First-principles data

- C4H6O2 (space group P2_1/c, no. 14): r²SCAN+D3(BJ) computed band gap 3.79 eV
- WAlS4 (space group Pmmm, no. 47): vdW-DF2 computed band gap 0.00 eV
- NpNi2 (space group Fd-3m, no. 227): HISS computed band gap 0.00 eV
- CdPb4Se5 (space group I4/mmm, no. 139): DD-PBE0 computed band gap 0.58 eV
- SbAlO3 (space group R3m): DD-r²SCANH computed band gap 4.93 eV
- NiAg2Mn2O6 (space group R-3, no. 148): r²SCAN (remark: not the ground state) computed band gap 1.27 eV
- HgPb2SnTe4 (space group P2/m): HSE06 computed band gap 0.00 eV
- V3Ru2Fe2 (space group C2/m, no. 12), spins 120° spiral: r²SCAN computed band gap 0.00 eV
- LaB4C4 (space group P-6m2, no. 187), +2.4% biaxial strain in the (0001) plane, other dimensions held: MS2 computed band gap 0.00 eV
- CuAg5As2S8 (space group C2), at 1.5 GPa: GGA-PBEsol computed band gap 0.15 eV
- Ca4MgTe4S (space group Immm, no. 71): GLLB-SC computed band gap 3.26 eV
- C2H4N2NiSe4 (space group P2_1/c, no. 14): HSE06 computed band gap 2.63 eV
- C6H3F3 (space group C2/c, no. 15), at 3 GPa: rVV10 computed band gap 4.11 eV
- UNi4Zn (space group F-43m, no. 216), +2.4% biaxial strain in the (001) plane, other dimensions held: HSE06 computed band gap 0.00 eV
- Nb5Au3 (space group P4/mmm, no. 123): HSE06 computed band gap 0.00 eV
- Lu8O8H7F (space group R3m, no. 160): DD-r²SCANH computed band gap 5.17 eV
- NaGaAsH (space group P6_3mc, no. 186), on the lattice of NaGaPH: DSH computed band gap 2.50 eV
- Hf2MnPt9 (space group P4/mmm, no. 123): HISS computed band gap 0.00 eV
- Ba2MoWO6 (space group Fm-3m, no. 225): r²SCAN+SOC computed band gap 0.00 eV
- Y4AsSb2Se (space group P2/m, no. 10): LDA+SOC computed band gap 0.00 eV
- KHgSe (space group C2/m): GGA-PBEsol computed band gap 0.65 eV
- Y2Co4Si3P (space group P4mm), +2% uniaxial strain along [110]: HSE06 computed band gap 0.00 eV
- rocksalt mercuric oxide: r²SCAN+D3(BJ) computed band gap 0.00 eV [lab value: HgO (Pnma): band gap = 2.2 eV (at an unstated temperature)]
- Rb5AgO2Te (space group P4/mmm): PBE0 computed band gap 3.10 eV
- CoAgAl6 (space group R-3): HSE06 computed band gap 0.00 eV
- Be4FeGe (space group F-43m): HSEsol computed band gap 0.00 eV
- carbon disulfide (space group P4_2/mnm, no. 136): DD-RSH-CAM computed band gap 5.12 eV
- W6AgSe8 (space group R-3, no. 148), on the lattice of Cr6AgSe8: r²SCAN computed band gap 0.00 eV
- sulfur (space group P3_221, no. 154), +1.5% uniaxial strain along [0001], other dimensions held: RS-DDH computed band gap 3.59 eV [lab value: unstrained S (native sulfur, Fddd): band gap = 2.6 eV (approximate)]
- ZrPt5Co2 (space group I4/mmm, no. 139), spins alternating (001) planes: HSE06 computed band gap 0.00 eV
- tristrontium dibismuthide (space group R-3c, no. 167): HSEsol computed band gap 1.03 eV
- Sr2PtNiO6 (space group R-3, no. 148), -1.5% biaxial strain in the (11-20) plane: HSE06 computed band gap 0.55 eV